formula  symmetry  case  method  remark  result  expt.
Nb2PtPd9  P4/mmm  neutral Pt on the Nb site (Pt_Nb), 24-atom cell, from the pure elements  r²SCAN+SOC  doubtful: it includes the strain energy of another functional's geometry  formation energy 1.41 eV  -
La2Ir4GaAs3  P-4m2  neutral Ir vacancy (site 3 of 3), 30-atom cell, from the pure elements  r²SCAN  -  formation energy 0.89 eV  -
CoNi3Cu2 (1 1 0)  P4mm  7.0 Å film  r²SCAN  -  density of states within about 0.2 eV of the Fermi level 0.844 states/eV per atom; largest spin moment on one atom 2.092 μB  -
Mg3ZrCu4  R-3m  Mo substituting for Zr, 1 in 4  BEEF-vdW  -  density of states within about 0.4 eV of the Fermi level 0.458 states/eV per atom  -
Si4AsN3O2  P1  -  HSE  -  volume 13.4 Å³/atom  -
Sr4In2N  I4_1/amd  Sr-site Hf (Hf_Sr) (13-fold site), 1 in 16  vdW-DF3-opt2  -  density of states within about 0.4 eV of the Fermi level 0.397 states/eV per atom  -
Rb2AcLaS4  P2/m  S-site P (P_S) (next to 2 Ac, 1 La and 3 Rb), 1 in 16  r²SCAN  -  lattice constant a 7.632 Å; lattice constant b 4.375 Å; lattice constant c 8.115 Å; mean distance from the doped site to its 6 nearest neighbours 3.236 Å; change in volume per atom 0.592 %  -
Ba5RhAu2  Pbam  (100) surface, 9.0 Å film  r²SCAN+SOC  -  calculated band gap 0.00 eV  -
Bi3GaO6  P2_1/c  O-site N (N_O) (site 2 of 3), 1 in 24  GGA-PBEsol  -  substitution energy 4.29 eV  -
V2Ru3Fe3  R3m  -  r²SCAN  doubtful  density of states within about 0.4 eV of the Fermi level 0.520 states/eV per atom; spin polarisation near the Fermi level -10.82 %; largest spin moment on one atom 3.180 μB  -
V3W3Mo  P-1  Mo-site Re (Re_Mo), 1 in 4  GGA-PBEsol  -  substitution energy -0.53 eV  -
ScPtNiGa (11-20)  P-6m2  8.3 Å film  HSE  -  density of states within about 0.2 eV of the Fermi level 0.507 states/eV per atom  -
B20 PtAl  P213  (001) surface, 9.7 Å film  vdW-DF2  -  density of states within about 0.2 eV of the Fermi level 0.291 states/eV per atom  -
UIr3  Pm-3m  -  LDA+SOC  -  volume 15.8 Å³/atom  volume 16.45 Å³/atom (diffraction)
CoPd3Se6  R-3  -  r²SCAN  -  formation energy -0.30 eV/atom  -
Zr7C3N4  C2/m  neutral Zr vacancy defect (Vac_Zr) (site 1 of 4), 42-atom cell  GGA-PBEsol  -  density of states within about 0.4 eV of the Fermi level 0.240 states/eV per atom  -
SrIn2I4 (0 0 1)  C2/m  16.4 Å film  GGA-PBEsol  -  ionization potential 5.43 eV  -
Rh2ZnIn2 (1 0 0)  P4/mbm  9.8 Å film  vdW-DF2  -  work function 4.24 eV  -
MoIr  -  (110) slab, about 10 Å thick ({100} on the underlying cubic axes)  r²SCAN  -  work function 4.65 eV  -
double perovskite LiLa2NbO6 (0 1 0)  -  5.8 Å film  GGA-PBEsol  -  electron affinity 1.78 eV  -
Cu3AgP4Se4  Pm  -  PET-OMat-S (machine-learned potential)  -  formation energy -0.11 eV/atom  -
L12 PtCu3  -  Cu-site Be (Be_Cu), 1 in 24  r²SCAN  -  lattice constant a 3.674 Å; mean distance from the doped site to its 12 nearest neighbours 2.570 Å; change in volume per atom -0.763 %  -
A15 Nb3Pt  Pm-3n  Nb-site Pb (Pb_Nb), 1 in 24  r²SCAN+rVV10  -  density of states within about 0.4 eV of the Fermi level 0.912 states/eV per atom  -
BaSn2Te3 (0 1 0)  C2/c  9.9 Å film  HSE  -  calculated band gap 1.27 eV  -